Computed values

According to r2SCAN, Ti substituting for Hf in HfZr3CN3 (space group Pmmm) (1 in 4) has a density of states N(E) averaged over approximately EF ± 0.4 eV of 0.306 states/eV per atom.

According to TPSS, Ge6Mn6Y (space group P6/mmm, #191) has a density of states N(E) averaged over approximately EF ± 0.4 eV of 0.485 states/eV per atom, a spin polarization around the Fermi energy of 5.09 % and a largest single-site spin moment (m_max) of 2.075 Bohr magnetons. Experimentally, it has an ordered moment of 1.98 μB (for Mn, 2 K, neutron diffraction).

According to PBEsol, AlB2-type B2Ta has a density of states N(E) averaged over approximately EF ± 0.4 eV of 0.308 states/eV per atom.

According to rev-vdW-DF2, MnP-type PtSi has a density of states N(E) averaged over approximately EF ± 0.4 eV of 0.251 states/eV per atom.